r2SCAN meta-GGA predicts that rock salt MgO (biaxially strained by +1.2% in the (110) plane) has a volume per atom of 9.4 Å3/atom. Experiment gives unstrained MgO (Fm-3m) a volume of 9.35 Å³/atom (300 K, diffraction). GGA-PBEsol gives CuCo₂Nb₃ in P3̄m1 a volume per atom of 14.0 Å3/atom. GGA-PBEsol gives In₂BBi₃ in Cm a volume per atom of 25.4 Å3/atom. r2SCAN+SOC gives Ag4CuNCl2 in Immm a volume per atom of 19.7 Å3/atom. HSE06 hybrid DFT gives InLu₂ in P6₃/mmc a volume per atom of 26.7 Å3/atom. PBEsol+U gives Mg₃HgSTe₃ in P3m1 a volume per atom of 30.8 Å3/atom. HSE06 hybrid DFT gives NbV2C2 in R-3m a volume per atom of 10.9 Å3/atom. HSE06 hybrid DFT predicts that ZnSrO₂ in R3̄m has a volume per atom of 19.0 Å3/atom. Measurements on ZnSrO2 (Pnma) find a volume of 13.90 Å³/atom (diffraction). GGA-PBEsol gives Ti4GeSiC2 in P-6m2 a volume per atom of 12.8 Å3/atom. PET-OMat-S (machine-learned potential) gives CuCo₂Y₂ in Immm a volume per atom of 17.7 Å3/atom. DFT-LDA gives ε-InSe (+0.5% uniaxial deformation along [112̄0]) a volume per atom of 27.9 Å3/atom. rSCAN gives PdCuZn2 in Fm-3m a volume per atom of 13.3 Å3/atom. PET-OMat-S (machine-learned potential) gives AlTi₂SiGe in Imm2 a volume per atom of 15.7 Å3/atom. HSE06 hybrid DFT gives Ga₂Ag₂Y in Fmmm a volume per atom of 19.9 Å3/atom. HSE06 hybrid DFT gives In₃AuBa in I4mm (biaxially strained by -2% in the (110) plane) a volume per atom of 27.5 Å3/atom. MS1 predicts that InGaNAs in Pmn2₁ (biaxially strained by -1% in the (001) plane) has a volume per atom of 18.8 Å3/atom. r2SCAN meta-GGA predicts that ZnSc₂GeN₄ in I4̄ (biaxially strained by +0.8% in the (110) plane) has a volume per atom of 13.0 Å3/atom. GGA-PBEsol predicts that AlNaRb₂H₆ in Fm3̄m has a volume per atom of 13.8 Å3/atom. HISS gives V2PtSi2 in Immm a volume per atom of 13.6 Å3/atom. rVV10 gives 3R-TaSe₂ a volume per atom of 22.9 Å3/atom. Measurements on TaSe2 (P63/mmc) find a volume of 21.67 Å³/atom (diffraction). rVV10 predicts that ScY₃S₆ in Cm has a volume per atom of 24.6 Å3/atom. HSE06 hybrid DFT gives CdScLaHg in F4̄3m a volume per atom of 26.3 Å3/atom. r2SCAN meta-GGA predicts that Zn₃CdMgS₅ in R3m (biaxially strained by +2% in the (0001) plane) has a volume per atom of 21.8 Å3/atom. GGA-PBEsol gives RaO in P63/mmc a volume per atom of 21.9 Å3/atom. EAM (force field) predicts that Al₃Cu₂NiZr₃ in P6̄2m has a volume per atom of 16.5 Å3/atom. HSE12 predicts that InGa₄P₂Bi₃ in R3m has a volume per atom of 27.9 Å3/atom. DFT-LDA gives Sc2IrNi3 in R-3m a volume per atom of 13.6 Å3/atom. GGA-PBEsol gives chi-Co₃W (biaxially strained by -3% in the (101̄0) plane) a volume per atom of 10.7 Å3/atom. When unstrained Co3W (P63/mmc) is measured, the volume is 11.69 Å³/atom (diffraction). WC gives AlFe₂V in Fm3̄m a volume per atom of 11.4 Å3/atom. GGA-PBEsol gives VTi₃C₃N in Amm2 a volume per atom of 9.4 Å3/atom. r2SCAN meta-GGA gives HgTe in F-43m a volume per atom of 35.6 Å3/atom. Experiment gives HgTe (F-43m) a volume of 33.70 Å³/atom (diffraction). HISS predicts that InCsSe in Cmcm has a volume per atom of 36.0 Å3/atom.